At the HSE06 level, MoS2 (P-6m2) shows a computed electronic band gap of 1.7 eV.

At the HSE06 level, Ca1 Cl1 P1 Zn1 (No. 186) shows a computed electronic band gap of 2.4 eV.

At the HSE06 level, tetragonal double perovskite Cs2AgAuCl6 shows a computed electronic band gap of 1.8 eV.

According to HSE06, In1 Ta1 Te4 Tl2 (No. 121) has a computed electronic band gap of 1.6 eV.

At the HSE06 level, Ba2Mn2SbAsF2 (P4mm) shows a computed electronic band gap of 1.5 eV.

According to HSE06, KLiO (P4/nmm) has a computed electronic band gap of 5.0 eV.

According to r2SCAN, NaPtSi3 (I4mm) has a computed electronic band gap of 0.0 eV.

At the HSE06 level, Na4MgW3O12 (Cc) shows a computed electronic band gap of 6.2 eV.

According to HSE06, NaCuO (I4/mmm) has a computed electronic band gap of 2.6 eV.

At the r2SCAN+rVV10 level, Ca1 Cu1 Ge1 (No. 129) shows a computed electronic band gap of 0.0 eV.

At the HSE06 level, Br1 Nb1 O2 (No. 62) shows a computed electronic band gap of 2.7 eV.

According to HSE06, Al1 K1 O5 W1 (No. 9) has a computed electronic band gap of 4.4 eV.

At the HSE06 level, delafossite LaCuO2 (No. 166) shows a computed electronic band gap of 3.9 eV.

In the lab, YbS (Fm-3m) shows an optical gap of 0.98 eV (optical spectroscopy). At the HSE06 level, rock-salt YbS shows a computed electronic band gap of 1.0 eV.

According to an optimally tuned hybrid with spin-orbit coupling, Ba1 Mg2 N2 (No. 164) has a computed electronic band gap of 2.1 eV.

According to PBE, Cu1 Hf2 Pd1 (No. 225) has a computed electronic band gap of 0.0 eV.

At the HSE06 level, Ag1 O3 P1 (No. 19) shows a computed electronic band gap of 4.0 eV.

At the DD-RSH-CAM with spin-orbit coupling level, Ba3SbI3 (Pmmm) shows a computed electronic band gap of 2.1 eV.

At the r2SCAN+rVV10 level, Cr1 P2 (No. 58) shows a computed electronic band gap of 0.3 eV.

At the HSE06 level, CsCrSbO6 (P21/m) shows a computed electronic band gap of 3.5 eV.

As measured, Bi1 In1 Se3 (alloy, R-3m) has a band gap of 0.85 eV (film, optical). At the HSE06+D3 level, Bi1 In1 Se3 (No. 160) shows a computed electronic band gap of 1.1 eV.

Experiment gives Ba1 Na2 S4 Sn1 (I-42d) a band gap of 3.27 eV (tetragonal, single crystal). According to HSE06, Ba1 Na2 S4 Sn1 (No. 122) has a computed electronic band gap of 2.9 eV.

According to r2SCAN+rVV10, Mo2 O8 Rb1 Sb1 (No. 54) has a computed electronic band gap of 2.8 eV.

At the r2SCAN level, Ba1 Ni1 P1 (No. 187) shows a computed electronic band gap of 0.0 eV.

According to HSE06, Ca4 P3 Rb1 (No. 166) has a computed electronic band gap of 1.8 eV.

At the PBEsol level, Li3Sn2Cl7 (Cm) shows a computed electronic band gap of 3.2 eV.

According to HSE06, Al1 Na1 O2 (No. 61) has a computed electronic band gap of 5.7 eV.

According to r2SCAN+rVV10, Bi1 Cd1 Tl3 (No. 107) has a computed electronic band gap of 0.0 eV.

Experimentally, CuScO2 (phase not stated) has an optical gap of 3.3 eV. According to HSE06, 2H-CuScO2 has a computed electronic band gap of 3.7 eV.

According to r2SCAN+rVV10, Cs2 H6 Pt1 (No. 225) has a computed electronic band gap of 4.1 eV.

At the r2SCAN+rVV10 level, In3 P1 S2 (No. 156) shows a computed electronic band gap of 0.7 eV.

At the HSE06 level, Cl6 Li2 Te1 (No. 162) shows a computed electronic band gap of 3.3 eV.